| formula | space group | system | lab value | functional | remark | result |
|---|---|---|---|---|---|---|
| PtNiGeSi | Pm | under an applied pressure of 10 GPa | - | PBE | - | longest center-to-vertex distance in the Ge coordination polyhedron 2.686 Å; dilatation ΔV/V -5.526 % |
| hexagonal GdCl3 | - | ε_[0001] = +1%, uniaxial | - | PBEsol | - | mean ε_trans -0.501 % |
| SiGe | R-3m | +1% biaxial strain in the (0001) plane | - | GFN1-xTB (tight binding) | - | lowest zone-center optical phonon frequency (negative if imaginary) 65.53 cm⁻¹ |
| W3MoO12 | Pmm2 | -3% biaxial strain in the (001) plane | - | PBE | doubtful | hole effective mass m_h* harmonically averaged over directions 1.518 m₀ |
| zinc-blende MnSe | - | - | a = 5.88 Å (β, zinc blende); MnSe (cubic, Fm-3m): density = 5.35 g/cm³ | PBEsol | not the ground state | cell length a 5.816 Å; volumetric mass density 4.520 g/cm^3; average distance from each atom to its closest neighbor 2.519 Å |
| romarchite (SnO) | - | ε_biax = +1.5% in the (001) plane | - | PBE+D3(BJ) | - | (001) out-of-plane strain -1.066 % |
| WTe2 | - | ultrathin sheet | - | PBE | - | lowest zone-center optical phonon frequency (negative if imaginary) 114.1 cm⁻¹ |
| MnCoPtNi | Pmmm | ε_biax = -2.25% in the (100) plane | - | WC | - | calculated bandgap energy 0.00 eV |
| Ba2LaTaO6 | Pmm2 | - | - | SevenNet-0 (machine-learned potential) | - | V/N 18.7 Å3/atom |
| TaSe2 | - | ultrathin sheet, +2% in-plane uniaxial strain perpendicular to the shortest lattice vector | - | PBEsol | - | density of states N(E) averaged over approximately E_F ± 0.2 eV 0.790 states/eV per atom; strain energy E_s 3.502 meV per atom; uniaxial stress as force per unit width (positive for tension) 1.767 N/m |
| Sr2HfFeO6 | Fm-3m | treated as non-magnetic | - | HSEsol | - | calculated bandgap energy 0.00 eV |
| Na3SbAs2Cl2 | Fmm2 | - | - | PBEsol | - | volumetric mass density 3.620 g/cm^3; average distance from each atom to its closest neighbor 2.761 Å; cell length a 9.107 Å; length of lattice vector b 11.98 Å; length of lattice vector c 6.920 Å; mean distance d_avg of the 6 nearest atoms from the Cl site 2.911 Å |
| LuPdIn | P-62m | -2% biaxial strain in the (0001) plane | - | PBEsol | - | density of states N(E) averaged over approximately E_F ± 0.2 eV 0.630 states/eV per atom; average in-plane normal stress (+ tensile, − compressive) -2.526 GPa |
| antiperovskite Ca3PbO | Pm-3m | +1% uniaxial strain along [110] | - | PBEsol0 | - | calculated bandgap energy 0.34 eV |
| Mo2Ni3Ag3 | Pm | shear strain of +1.5% between the [010] and [100] directions | - | PBEsol | - | density of states N(E) averaged over approximately E_F ± 0.2 eV 0.842 states/eV per atom; strain energy E_s 0.539 meV per atom; shear stress 0.823 GPa |
| rutile GeO2 | - | - | volume = 9.22 Å³/atom (diffraction) | PET-OMat-S (machine-learned potential) | - | V/N 9.8 Å3/atom |
| Cs2CdHgH6 | Fm-3m | - | - | PET-MAD-S 1.6 (machine-learned potential) | - | lowest zone-center optical phonon frequency (negative if imaginary) -837.2 cm⁻¹ |
| MnZrO3 | R3c | - | - | SevenNet-0 (machine-learned potential) | without LO-TO splitting | highest optical phonon frequency at Γ 681 cm⁻¹ |
| CuBiBr2I2 | P2/m | under an applied pressure of 6 GPa | - | HSE06 | - | calculated smallest direct gap 0.949 eV |
| chalcopyrite CuInTe2 | - | ε_biax = +0.75% in the (100) plane | unstrained CuInTe2 (I-42d): a = 6.179, c = 12.36 Å; unstrained CuInTe2 (chalcopyrite, I-42d): density = 6.1 g/cm³ | PBEsol | - | length of lattice vector c 12.49 Å; volumetric mass density 6.045 g/cm^3; average distance from each atom to its closest neighbor 2.625 Å; shortest In–X distance (X in the first shell) 2.822 Å; longest center-to-vertex distance in the In coordination polyhedron 2.822 Å; (100) out-of-plane strain -0.931 % |
| CoNiSi4 | R-3m | - | - | PET-MAD-S 1.6 (machine-learned potential) | - | V/N 12.6 Å3/atom |
| wurtzite InP | - | - | InP (sphalerite, F-43m): formation enthalpy = -22 kcal/mol (298 K) | PBE+D3(BJ) | - | formation enthalpy -0.18 eV/atom |
| MgCdZn8Se10 | P3m1 | (10-10) plane strained biaxially by +3%, remaining dimensions unchanged | - | r2SCAN | - | calculated bandgap energy 1.25 eV |
| beta′-AgZn | Pm-3m | - | volume = 15.72 Å³/atom (diffraction) | PBE+D3(BJ) | - | V/N 15.3 Å3/atom |
| KTaO3 | Cmcm | - | KTaO3 (perovskite, Pm-3m): formation enthalpy = -1408 kJ/mol (powder, calorimetry) | PBE | - | formation enthalpy -2.48 eV/atom |
| Cd3SnSe2Te2 | Pmmm | - | - | PBE | doubtful: it includes the strain energy of another functional's geometry | formation enthalpy -0.42 eV/atom |
| EuPt2In6Al | I4/mmm | - | - | PBE+U | - | net magnetization 0.00 μB/atom |
| HfTi5N6 | P-1 | ε_biax = +1.2% in the (100) plane | - | MACE-MPA-0 (machine-learned potential) | - | strain energy E_s 4.885 meV per atom; average in-plane normal stress (+ tensile, − compressive) 6.355 GPa |
| W2MoN3 | P-6m2 | - | - | SevenNet-0 (machine-learned potential) | - | V/N 10.4 Å3/atom |
| Mg4TbNi | P-62m | - | - | PBE | - | V/N 21.3 Å3/atom |
| hcp Mg | P63/mmc | -3.6% biaxial strain in the (11-20) plane | - | rVV10 | - | density of states N(E) averaged over approximately E_F ± 0.2 eV 0.397 states/eV per atom; average in-plane normal stress (+ tensile, − compressive) -2.216 GPa |
| B2 TiCo | - | - | - | MACE-MPA-0 (machine-learned potential) | without LO-TO splitting | highest optical phonon frequency at Γ 158 cm⁻¹ |